First-principles data

We ran r²SCAN on MgRh2CuB in P4/mmm and found that its unscreened Drude ħω_p is 2.39 eV, its lowest plasmon excitation energy is 15.84 eV, its plasmonic FOM (−Re ε/Im ε) at 633 nm is 0.03, its solar absorptance of an opaque sample is 42 %, its T_lum (film thickness 10 nm) is 28 % and its width of the hyperbolic region is 0.00 eV. When tetragonal Ru₂YGe₂B in #123 is calculated with r²SCAN, the interband ε_2 at 0.5 eV is 33, the interband ε_2 at 0.75 eV is 26, the interband ε_2 at 1 eV is 22, the interband ε_2 at 1.25 eV is 22, the interband ε_2 at 1.5 eV is 18 and the interband ε_2 at 2 eV is 11. When Li4CrF6 in P21/c is calculated with r2SCAN+U, the electron effective mass m* is 15.00 m_e. When tetragonal InTiZr₂O in #123 is calculated with r²SCAN, the magnetic polarization J is 0.14 T and the spin polarization at E_F is 25 %. We ran HSE06 on IrTe2Br in R3m and found that its calculated energy gap is 0.9 eV. We ran r2SCAN+rVV10 on orthorhombic La₇PS₅ in #63 and found that its ΔE_f is -2.1 eV/atom. When triclinic Ti₂CrNa₂Se₆ in #2 is calculated with r²SCAN, the electron DOS mass m_de is 3.0 m_e, the 300 K effective density of conduction-band states N_C is 1.3e+20 cm⁻³, the ΔE to next CB (same spin) is 0.01 eV, the absolute energy difference between the majority- and minority-spin conduction band edges is 0.05 eV, the effective mass of a hole (m*_h) is 1.4 m_e and the effective hole mass for density of states calculations is 3.0 m_e. When tetragonal Zn₄MgSr₂Ge₃ in #115 is calculated with r²SCAN, the bulk modulus B is 60 GPa. When rhombohedral SnU₃Rb₂S₈ in #160 is calculated with HSE06, the calculated minimum vertical gap between the valence and conduction bands is 2.16 eV. We ran r2SCAN+rVV10 on monoclinic AcY₂K₃Se₆ in #12 and found that its number of electrons in occupied 3p states per K atom is 6.0, its occupied K 3p band center relative to the valence band maximum is -12.96 eV, its number of electrons in occupied 4d states per Y atom is 1.7, its number of electrons in occupied 6d states per Ac atom is 1.8, its number of electrons in occupied 5f states per Ac atom is 0.5 and its occupied Ac 5f band center relative to the valence band maximum is -2.08 eV. We ran r²SCAN on hexagonal Cs₃B₆H₁₂S₄Br in #186 and found that its effective mass of conduction electrons within the a–b plane is 2.0 m_e and its electron effective mass along [001] is 1.9 m_e. We ran r²SCAN on orthorhombic InZnMg₂ in #47 and found that its average volume of magnesium atoms by Bader partitioning is 7.4 Å^3, its average volume of zinc atoms by Bader partitioning is 30.2 Å^3 and its average volume of indium atoms by Bader partitioning is 35.5 Å^3. When PdAlPaO6 in P312 is calculated with r2SCAN shifted to the HSE06 gap, the refractive index extrapolated to infinite wavelength is 2.35, the ion-clamped dielectric constant is 5.51, the refractive index at 589 nm is 2.46, the optical anisotropy Δn in the long-wavelength limit is 0.055, the optical birefringence at 589 nm is 0.068 and the ν_d is 15. When tetragonal RuYLa₂Ca in #123 is calculated with r²SCAN, the lightness in the CIE L*a*b* color space is 76, the CIE a* is 2, the b* (CIELAB color) is -1 and the C* value in CIELAB color space is 2. When La2Pt2Ag in P4/mbm is calculated with r²SCAN, the volume is 24 A^3/atom. When epsilon-titanium(II) hydride in #139 is calculated with r²SCAN, the DOS at the Fermi level is 0.29 per eV per atom. When orthorhombic WCrYO₆ in #33 is calculated with r2SCAN+U, the Cr-projected spin moment magnitude from a calculation with spin-orbit coupling is 2.38 μB. When monoclinic FeKCl₃ in #12 is calculated with r2SCAN+U+rVV10, the volume is 27 A^3/atom. As measured, FeKCl3 (Pnma) has a volume of 23.71 Å³/atom (diffraction). We ran HSE06 on Ba5Nb2O9(O2) in C2/c and found that its calculated minimum vertical gap between the valence and conduction bands is 4.23 eV and its calculated E_gap with SO coupling is 4.22 eV. We ran r²SCAN on Rh2IrSe6 in C2/m and found that its elastic stiffness C46 is -4.6 GPa. We ran r²SCAN on orthorhombic AuFr₃Si₄ in #59 and found that its ΔE_f is -0.2 eV/atom. We ran r²SCAN on orthorhombic PdTiGe in #62 and found that its average Ti Bader charge is 1.43 e, its average Pd Bader charge is -0.78 e and its average Ge Bader charge is -0.65 e. We ran r2SCAN+rVV10 on rhombohedral Sb₃AsTe₃ in #166 and found that its interband ε_2 at 0.5 eV is 30, its interband ε_2 at 0.75 eV is 33, its interband ε_2 at 1 eV is 43, its interband ε_2 at 1.25 eV is 52, its interband ε_2 at 1.5 eV is 59 and its interband ε_2 at 2 eV is 57. We ran r2SCAN+rVV10 on NaAuUSe3 in Cmcm and found that its average Na Bader charge is 0.88 e, its average Au Bader charge is -0.25 e, its average U Bader charge is 1.95 e and its average Se Bader charge is -0.86 e. We ran r²SCAN on tetragonal Pt₂IrFe₅ in #139 (remark: metallic, and in good metals electrons carry most of the heat) and found that its B/G ratio is 3.44, its longitudinal speed of sound is 4.69 km s⁻¹, its transverse speed of sound is 2.15 km s⁻¹, its mean sound velocity v_m is 2.42 km s⁻¹, its θ_D is 303 K and its κ_ph,min is 0.88 W m-1 K-1. When orthorhombic PuCa₂O₆ in #58 is calculated with r²SCAN, the valence-band separation E_v1 − E_v2 within the VBM spin channel is 0.13 eV. We ran r2SCAN+U shifted to the HSE06 gap on triclinic Mn₆O₇F₅ in #1 and found that its principal refractive index at 589 nm (42° from b) is 2.12, its refractive index at 589 nm at 22° to the c axis is 2.41 and its index of refraction at 47° to the a-axis for a wavelength of 589 nm is 2.83. When orthorhombic Hg₂Co₂O₂(SO₄)₂·H₂O in #57 is calculated with r2SCAN+U, the electron effective mass m* is 0.60 m_e. We ran r²SCAN on monoclinic RuSm₂Ge₂ in #12 and found that its real relative permittivity (n² − k²) at 633 nm is 5.6 and its imaginary part of the relative permittivity at 633 nm is 16. We ran r2SCAN+rVV10 shifted to the HSE06 gap on monoclinic CsAsCl₄ in #4 and found that its photon energy hν at the 1 per micron onset of direct absorption is 3.74 eV, its calculated absorption edge offset above E_g is 0.01 eV, its photon energy hν at the 10 per micron onset of direct absorption is 3.74 eV, its 589 nm absorption coefficient due to k-conserving transitions is 0.00 per μm and its ideal solar cell efficiency η (thickness L = 0.5 μm, direct absorption) is 0.4 %. When tetragonal Zn₂SrSi₂ in #139 is calculated with r²SCAN, the main component V_zz of the EFG tensor at Sr is 2.51 ×10²¹ V/m², the electric field gradient asymmetry η at the strontium nucleus is 0.00, the modulus of the strontium nuclear quadrupole coupling e²Qq/h is 18.5 MHz, the max. NQR freq. (Sr) is 3.09 MHz, the main component V_zz of the EFG tensor at Zn is -2.64 ×10²¹ V/m² and the electric field gradient asymmetry η at the zinc nucleus is 0.00. We ran r2SCAN+U+rVV10 on cubic VCaK₂Cl₆ in #225 and found that its largest sphere-integrated spin magnetisation is 2.47 μB.